| formula | symmetry | case | experiment | functional | remark | result |
|---|---|---|---|---|---|---|
| Mn₄KNCl₆ | P3 | - | - | r2SCAN+U | - | calculated energy band gap 2.82 eV |
| ScTlCs₂F₆ | I4/m | - | - | HSE06 | - | calculated min. direct gap 6.63 eV |
| Pb2MgWO6 | Fm-3m | - | - | G0W0@r2SCAN (with r2SCAN's spin-orbit coupling added) | - | calculated Eg,dir − Eg (G0W0+SOC) 0.00 eV |
| Hg₂Ag₅Cl₉ | I4/mmm | - | - | r2SCAN | - | volume 24.4 Å3/atom |
| MnMg₂O₃ | P2/c | - | - | HSE06 | - | total magnetic moment per atom 0.00 Bohr magnetons per atom |
| Fe₅Pb₂O₉ | Cm | - | - | r2SCAN+U | - | total magnetic moment per atom 0.00 Bohr magnetons per atom |
| Be₇NiB₂ | I4/mmm | no spin | - | r2SCAN | - | volume 8.1 Å3/atom |
| BaPdI₄O₁₂ | P1 | - | band gap = 1.97 eV (UV-vis diffuse reflectance) | HSE06 | - | calculated min. direct gap 3.92 eV |
| AlRbSb₂ | Cm | - | - | r2SCAN+rVV10 | - | total magnetic moment per atom 0.00 Bohr magnetons per atom |
| VZnO₃ | Cmcm | - | - | PBE+U | the magnetic order is undecided | largest atom-resolved magnetic moment 0.73 μB; saturation magnetization 0.16 T; E(lowest non-FM order) − E(FM) 0.0 meV per magnetic atom |
| LaAuAl3 | I4mm | - | - | r2SCAN | - | density ρ 6.64 g/cc; cohesion energy 4.35 eV per atom; electronic density of states at the Fermi level N(EF) 0.24 per eV per atom |
| rhombohedral praseodymium orthoaluminate | - | - | - | r2SCAN | 4f moments left out | total magnetic moment per atom 0.00 Bohr magnetons per atom |